Cd5ZnTe6 (space group P3m1) (+2.25% biaxial strain in the (11-20) plane) was studied in PBE0@PBE, where its calculated bandgap equals 2.03 eV. Within r²SCAN, 14H-SiC (space group P3m1, #156) ([1-100] axis strained by +1.6%, remaining dimensions unchanged) is found to have a calculated bandgap of 2.09 eV. Measurements on unstrained SiC (6H, P63mc) find a band gap of 3.02 eV (low temperature). Within GW (G0W0 from PBE), fluorite CaF2 is found to have a calculated bandgap of 10.34 eV. Measurements on it find a band gap of 11.6 eV (band edge from absorption shoulder above the 11.2 eV exciton peak, VUV optical spectroscopy). Within LDA, ZrTiNbN3 (space group Imm2, #44) (uniaxially strained by -2.25% along [100]) is found to have a calculated bandgap of 0.00 eV. Au5CoSn2 (space group Pmm2, #25) (2.5 GPa) was studied in BLYP, where its calculated bandgap equals 0.00 eV. Within HSEsol, a sheet of BiNbSe4 (+1.5% uniaxial strain in its plane, at right angles to a shortest lattice vector) is found to have a calculated bandgap of 0.00 eV. ScRu (space group Pm-3m) (on the lattice of ScPt) was studied in RPBE, where its calculated bandgap equals 0.00 eV. Within PBE+D3(BJ), SnCdO2 (space group P4mm, #99) (3 GPa) is found to have a calculated bandgap of 0.29 eV. InS (space group R3m) (on the lattice of InSe) was studied in PBE+D3(BJ), where its calculated bandgap equals 0.39 eV. Measurements on unstrained InS (orthorhombic, Pnnm) find a band gap of 2.11 eV (single crystal, 10 K, optical absorption). matlockite PbFCl was studied in HSE06@PBE, where its calculated bandgap equals 4.51 eV. Experimentally, PbFCl (P4/nmm) has a band gap of 5.2 eV (single crystal, reflection spectroscopy). SrCaTi2O6 (space group I-42m) (-3% biaxial strain in the (001) plane) was studied in rSCAN, where its calculated bandgap equals 2.80 eV. Ca2ZrSnO6 (space group P4/mmm, #123) was studied in LDA (VWN), where its calculated bandgap equals 2.50 eV. TiSeTe (space group P-3m1, #164) (-1% isotropic strain within the (0001) plane) was studied in LDA, where its calculated bandgap equals 0.00 eV. HfZrO3S (space group Pmm2) was studied in vdW-DF-C09, where its calculated bandgap equals 1.38 eV. Within HSE06@PBE, GaAl4Sb5 (space group Imm2, #44) is found to have a calculated bandgap of 1.51 eV. As measured, Al0.8Ga0.2Sb (alloy, F-43m) has a band gap of 1.49 eV (300 K, cast ingot, p-type 8.6e17 to 2.8e18 cm-3, optical). Ca2TiPbO6 (space group Fm-3m, #225) was studied in HSE, where its calculated bandgap equals 3.69 eV. Within GGA-PBE, wurtzite AlAs (space group P6_3mc, #186) (in the GaAs lattice) is found to have a calculated bandgap of 1.65 eV. As measured, unstrained AlAs (F-43m) has a band gap of 2.17 eV (300 K). Within HSE06@PBE, a free-standing 2D crystal of HfZrP2Br2 (in the HfZrP2Cl2 lattice) is found to have a calculated bandgap of 2.74 eV. Within GGA-PBEsol, AgCu3Ni2Sn2 (space group Amm2, #38) (8 GPa) is found to have a calculated bandgap of 0.00 eV. RbAgO (space group I4/mmm, #139) was studied in GLLB-SC, where its calculated bandgap equals 3.70 eV. Al8P7As (space group Pmm2, #25) (uniaxially strained by -1% along [010]) was studied in PBE0@PBE, where its calculated bandgap equals 2.81 eV. LaScAl2O6 (space group Imm2, #44) (4.5 GPa) was studied in GGA-PBEsol, where its calculated bandgap equals 3.70 eV. CdZnTe2 (space group P3m1, #156) was studied in GGA-PBEsol, where its calculated bandgap equals 0.75 eV. Sn2HfGeSi2N8 (space group Pm, #6) (+1.6% isotropic strain within the (001) plane) was studied in HSE06@PBE, where its calculated bandgap equals 2.90 eV.